According to SOGGA, Ga2 Hf6 Ni1 [P-62m] (-0.5% uniaxial strain along [0001]) has a volume of 18.5 Å³/atom. At the r2SCAN level, calcium magnesium oxide [Pmmn] shows a volume of 11.6 Å³/atom. At the PET-OMAD-S+D3(BJ) (machine-learned potential) level, F6 N1 Nb1 O2 [C2/m] (at 0.5 GPa) shows a volume of 13.8 Å³/atom. According to PBEsol, Al6 Ir1 Mo4 Rh1 [P-3m1] has a volume of 14.4 Å³/atom. At the PBEsol level, Li1 Na1 Ra1 Sn1 Te4 [I-4] shows a volume of 34.7 Å³/atom. At the PET-OMat-S (machine-learned potential) level, Al2 Co4 In1 Mn1 [Pmmm] shows a volume of 12.6 Å³/atom. According to r2SCAN, B2 nickel oxide (remark: not the ground state) has a volume of 8.7 Å³/atom. When NiO (Fm-3m) is measured, the volume is 9.08 Å³/atom (diffraction). At the EAM (force field) level, Fe1 Pd4 Pt4 [I4/mmm] shows a volume of 14.4 Å³/atom. According to HSE06, Ge1 In1 N3 Zn1 [Cc] has a volume of 12.6 Å³/atom. At the r2SCAN level, Ba1 Cu2 F2 S2 Sr1 [P4mm] shows a volume of 17.9 Å³/atom. At the r2SCAN+D4 level, Cd2 Hg1 S3 [P3m1] shows a volume of 25.4 Å³/atom. At the MACE-MPA-0 (machine-learned potential) level, CrGaF6 [P-3] shows a volume of 12.8 Å³/atom.